DFT results

LiS$_4$Sb$_2$ (space group Fd-3m) by r2SCAN+rVV10 => cell volume per atom 23.2 A^3/atom
Zr5N4 (space group I4/m), spin-orbit: if heavy by linear response in r2SCAN => electron-phonon coupling strength 0.81
CuNi$_2$Sn$_3$Zr$_3$ (space group P3m1), (11-20) slab, treated as non-magnetic by DFT (r2SCAN) => surface energy γ 1.78 J/m^2
Sc2GeSe4 (space group R-3m) by r2SCAN+rVV10 => calculated band gap 1.36 eV
Ga$_{22}$O$_5$Se$_{23}$ (space group Cm) by DFT (r2SCAN) => calculated density 4.70 g/cm3, signed distance to the hull of all other phases (positive above) 60 meV/atom, atomization energy per atom 3.57 eV per atom
ordered Ga$_{0.5}$Al$_{1.5}$O$_3$ (space group R3) by hybrid DFT (HSE06) => calculated band gap 6.88 eV [experiment: Ga0.5Al1.5O3 (alloy, R-3c): band gap 7.88 eV (film, XPS energy-loss onset)]
Li$_2$Rh$_3$Si$_5$ (space group Ibam), (100) slab by DFT (r2SCAN) => surface energy γ 1.28 J/m^2
CuGaGe$_2$P$_4$ (space group I-42m), (110) slab by DFT (r2SCAN) (remark: may be polar) => surface energy γ 1.00 J/m^2